Formula	Space group	System	Functional	Remark	Result	measured
KRbBr2F2	No. 63	(100) plane strained biaxially by -1.5%	GGA-PBEsol	-	lowest optical phonon at the zone centre (negative if imaginary) 44.73 cm⁻¹; mean electronic relative permittivity 2.888; long-wavelength refractive index (mean over directions) 1.700	-
Y2CuAgSn	Pm	-	DFT-LDA	doubtful: it includes the strain energy of another functional's geometry	energy of mixing from Y2Cu2Sn and Y2Ag2Sn in the Cmmm structure 8.733 meV/atom	-
RbTlHfF6	P312	-	GGA-PBEsol	without LO-TO splitting	highest zone-center phonon frequency 565 cm⁻¹	-
AlNi4Lu	No. 216	-	optB88-vdW	-	volume 13.4 Å³ per atom	-
cinnabar-type HgSe	No. 154	-	r2SCAN+D3(BJ)-ATM	-	volume 26.8 Å³ per atom	HgSe (F-43m): volume 28.07 Å³/atom (diffraction)
Ta3V2N5	P-6m2	-	GGA-PBEsol	-	lowest optical phonon at the zone centre (negative if imaginary) 96.46 cm⁻¹	-
LuBa2O3Br	No. 129	-	PBEsol+D3(BJ)	-	mean electron effective mass 0.70 electron masses	-
Zn2MgAl2	I4/mmm	-	r²SCAN	-	density of states within about 0.2 eV of the Fermi level 0.248 states/eV per atom; Drude plasma energy (mean over directions) 7.119 eV; Drude plasma energy (in the basal plane) 8.176 eV; Drude plasma energy (along c) 4.283 eV; resistivity times mean free path, ρλ (mean over directions) 12.36 10⁻¹⁶ Ω m²; resistivity times mean free path, ρλ (in the basal plane) 9.482 10⁻¹⁶ Ω m²	-
CdSiAs2	No. 115	-	DFT-LDA	-	volume 23.2 Å³ per atom	-
BTe	P-3m1	-	HSEsol	-	calculated smallest direct gap 3.487 eV	-
ScCo3B	Pm-3m	-	BEEF-vdW	-	formation energy -0.36 eV per atom	-
GaZnAl4	No. 123	lattice fixed to that of Mg4ZnGa	DFT-LDA	-	calculated band gap 0.00 eV	-
WF5	No. 15	(001) plane strained biaxially by +2.4%	optB88-vdW	-	lowest optical phonon at the zone centre (negative if imaginary) 66.67 cm⁻¹	-
ZrWTa2Se8	No. 156	-	rVV10	-	lowest optical phonon at the zone centre (negative if imaginary) 10.89 cm⁻¹	-
Ta6CSb	No. 148	-	optB88-vdW	-	density of states within about 0.2 eV of the Fermi level 0.743 states/eV per atom	-
SnHgAg2S4	No. 121	-	PET-MAD-S 1.6 (machine-learned potential)	-	shear modulus (Hill average) 11.37 GPa; Young's modulus (Hill average) 31.85 GPa; elastic constant C11 60.10 GPa; elastic constant C12 49.68 GPa; elastic constant C13 48.76 GPa; elastic constant C33 63.80 GPa	-
BaAuSn2Ge	I4mm	-	HSE	-	formation energy -0.50 eV per atom	-
Ag4Co	I4/m	-	BEEF-vdW	-	net magnetic moment 0.34 μB per atom	-
MoZnN2	No. 186	-	r²SCAN	-	volume 10.5 Å³ per atom	-
Ga2ZrLuLa	No. 119	8 GPa	r2SCAN+SOC	-	density of states within about 0.2 eV of the Fermi level 0.907 states/eV per atom	-
LiKS	No. 187	-	DFT-LDA	-	calculated smallest direct gap 2.400 eV	-
ferroelectric TaLiO3	No. 161	-	GW (G0W0@PBEsol)	-	calculated smallest direct gap 5.574 eV	smallest direct gap 4.9 eV (298 K)
barium monoferrite (BaFe2S4)	I4/m	-	HSE	-	formation energy -1.16 eV per atom	-
Al4As3Sb	No. 38	-	DFT-LDA	-	longitudinal speed of sound in a polycrystal 5.533 km/s; transverse speed of sound in a polycrystal 3.160 km/s; elastic Debye temperature 363.6 K	-
Al3In2AsP4	No. 160	-	PET-OMAD-S (machine-learned potential)	-	shear modulus (Hill average) 34.37 GPa; Young's modulus (Hill average) 88.91 GPa; elastic constant C11 124.5 GPa; elastic constant C12 49.24 GPa; elastic constant C13 40.38 GPa; elastic constant C33 137.0 GPa	-
ilmenite-type NaNbO3	R-3	+1% biaxial strain in the (0001) plane	HSE06+BSE	-	binding energy of the lowest direct exciton 1.265 eV; energy of the lowest bright exciton 4.473 eV; refractive index at 589 nm with excitons 2.121	-
Pb4GaZnCo6	No. 191	-	PET-OMat-S (machine-learned potential)	-	shear modulus (Hill average) 15.79 GPa; Young's modulus (Hill average) 44.84 GPa; elastic constant C11 127.3 GPa; elastic constant C12 125.6 GPa; elastic constant C13 45.71 GPa; elastic constant C33 153.6 GPa	-
Mg3HgTeSe3	No. 160	-	GGA-PBEsol	-	formation energy -0.87 eV per atom	-
Bi4As2S3	No. 164	-	PET-MAD-S 1.6+D3(BJ) (machine-learned potential)	-	volume 26.3 Å³ per atom	-
Ba3Al4O9	R-3m	-	r²SCAN	-	static dielectric constant 17.2	-
BaPbSe2	R-3m	-	PET-OMat-S (machine-learned potential)	-	shear modulus (Hill average) 21.69 GPa; Young's modulus (Hill average) 55.23 GPa; elastic constant C11 66.41 GPa; elastic constant C12 22.81 GPa; elastic constant C13 31.77 GPa; elastic constant C33 59.95 GPa	-
1T-HfTe2	-	-	rev-vdW-DF2	-	volume 30.9 Å³ per atom	-